* In2Al2BAs5(010) surface (Cm), 7.9-Å-thick slab: HSE06@PBE electron affinity χ 4.03 eV
* Ge2NCl (Pmn21), sheet, 2 layers: DFT-LDA electron affinity χ 4.88 eV
* ordered Mg0.8Cd0.2O(010) surface (Immm), 8.7-Å-thick slab: DFT (PBEsol) electron affinity χ 2.83 eV
* YTeF (P4/nmm), (100) surface, 6.1 Å film: DFT-LDA electron affinity χ 3.15 eV
* Fe2SbAsS2(010) surface (Pc), 17.4-Å-thick slab: DFT (PBE) (remark: doubtful) electron affinity χ 4.53 eV
* ordered W0.5Mo0.5O2 (Cm), two-dimensional structure, 1-layer: DFT-LDA electron affinity χ 5.75 eV
* In2AlPAs2 (Cm), (010) surface, 6.2 Å film: PBE+D3(BJ) electron affinity χ 4.70 eV
* ordered Sc0.6In0.4N(100) surface (C2/m), 14.0-Å-thick slab: DFT (PBEsol) electron affinity χ 3.59 eV
* Pb4TeSSe2 (I4/mmm), (100) surface, 9.2 Å film: DFT (PBEsol) electron affinity χ 3.87 eV
* In2O3(110) surface (C2/m), 6.4-Å-thick slab: DFT (PBEsol) electron affinity χ 5.47 eV; vs observed: In2O3 (Ia-3): electron affinity = 4.5 eV
* tetradymite-type Sb2SeTe2, two-dimensional structure, 1-layer: DFT-LDA electron affinity χ 4.49 eV
* ZnInAlO4(11-20) surface (R3m), 8.2-Å-thick slab: DFT (PBEsol) electron affinity χ 4.38 eV
* zinc blende ZnSe(110) surface (F-43m), 17.9-Å-thick slab: HSEsol electron affinity χ 3.73 eV; vs observed: electron affinity = 4.12 eV ((110) face, photoemission ionisation energy minus band gap)
* ordered MgS0.5Se0.5(11-20) surface (R-3m), 9.4-Å-thick slab: DFT (r2SCAN) electron affinity χ 3.41 eV
* ordered Sn0.5Ge0.5(001) surface (Pmma), 6.3-Å-thick slab passivated with hydrogen: DFT (PBE) electron affinity χ 4.38 eV
* 2H-WTe2 (P63/mmc), two-dimensional structure, 1-layer: vdW-DF-cx electron affinity χ 3.65 eV
* zinc blende ZnS(110) surface, 11.4-Å-thick slab: DFT-LDA electron affinity χ 3.99 eV; vs observed: electron affinity = 3.8 eV ((110) face, photoemission ionisation energy minus band gap)
* ordered WS0.5Se1.5 (Pmn21), two-dimensional structure, number of layers: 2: r2SCAN+D3(BJ) (remark: doubtful) electron affinity χ 4.14 eV
* CuCl (P42/ncm), two-dimensional structure, number of layers: 4: DFT-LDA electron affinity χ 3.97 eV
* ordered Ga0.5Al0.5N(11-20) surface (P3m1), 6.3-Å-thick slab: DFT (PBE) electron affinity χ 3.66 eV
* rock salt AlN(110) surface, 4.3-Å-thick slab: DFT (PBEsol) electron affinity χ 4.39 eV; vs observed: AlN (phase not stated): electron affinity = 1.9 eV (clean surface, approximate)
* Sn3S2Se4 (Cm), two-dimensional structure, number of layers: 2: DFT (r2SCAN) (remark: doubtful) electron affinity χ 5.18 eV
* In4As3Sb (P3m1), (11-20) surface, 8.9 Å film: DFT (PBE) electron affinity χ 4.05 eV
* ordered SnSe0.5Te0.5 (P21/m), two-dimensional structure, 1-layer: optB86b-vdW electron affinity χ 3.46 eV
* Hf2S2SeTe (Pm), two-dimensional structure, 1-layer: DFT (r2SCAN) electron affinity χ 4.82 eV
* In3PAsSb(010) surface (Imm2), 8.7-Å-thick slab: HSE03 electron affinity χ 3.79 eV
* SnPtS2Se2 (Pm), two-dimensional structure, 1-layer: DFT (PBEsol) (remark: doubtful) electron affinity χ 4.91 eV
* CdSe, slab cut parallel to the (110) plane, ~9 Å thick, outermost Se replaced by Te: WC electron affinity χ 4.00 eV
* Ag4WO4(001) surface (I4/mmm), 7.3-Å-thick slab: DFT (r2SCAN) electron affinity χ 4.89 eV
* hexagonal BaCl2(10-10) surface, 20.7-Å-thick slab: DFT (PBEsol) electron affinity χ 2.34 eV
* Al2B3P5(010) surface (Cm), 6.8-Å-thick slab: PBE+D3 electron affinity χ 4.72 eV
* 2H-CdI2 (P-3m1), two-dimensional structure, number of layers: 2: LAK electron affinity χ 3.60 eV